Simulation summary

| Compound | Space group | measured | Theory | Remark | Result |
|---|---|---|---|---|---|
| Li3Pt2Sb2 | P-4m2 | - | r²SCAN, for the best-conducting or the mean polarisation | above a zero of ε1 at 2.63 eV that is too damped to count | first plasmon energy E_p (best-conducting or mean polarisation) 15.34 eV |
| half-Heusler ZrCoSb | - | - | r²SCAN | - | crystal density 8.09 g/cc; energy relative to the most stable decomposition products -222 meV per atom; cohesive energy 5.09 eV per atom |
| Cd3O(OH)4 | P-3m1 | - | r²SCAN+rVV10 | - | formation energy -1.19 eV per atom |
| Al2TeO6 | P-31m | - | r²SCAN+rVV10 | - | calculated Kane energy E_P of the lowest direct interband transition 1.13 eV |
| LiF | Cmc21 | LiF (Fm-3m): cohesive energy 854.33 kJ/mol (298 K); LiF (cubic, Fm-3m): density 2.63 g/cm³ | r²SCAN | - | crystal density 2.15 g/cc; energy relative to the most stable decomposition products 41 meV per atom; cohesive energy 4.36 eV per atom |
| ThTe2I2 | C2/m | volume 39.44 Å³/atom (diffraction) | r²SCAN+rVV10 | - | cell volume per atom 40.1 Å^3/atom |
| CaO | P63/mmc | - | the Bethe-Salpeter equation (on r²SCAN's bands) | - | BSE binding energy of the lowest singlet exciton 0.737 eV; energy of the first bright exciton relative to the lowest singlet exciton 144 meV; E(first non-dark singlet) − E(S_1) 144 meV; total oscillator strength density of the lowest-lying bright exciton 1.76 per nm³; polarization-maximized oscillator strength of the lowest bright excitonic transition 5.3 per nm³; singlet–triplet exchange splitting of the lowest exciton 40.0 meV |
| cubic SiP2 | - | SiP2 (phase not stated): band gap 2.0 eV | HSE06 | - | calculated band gap 0.00 eV |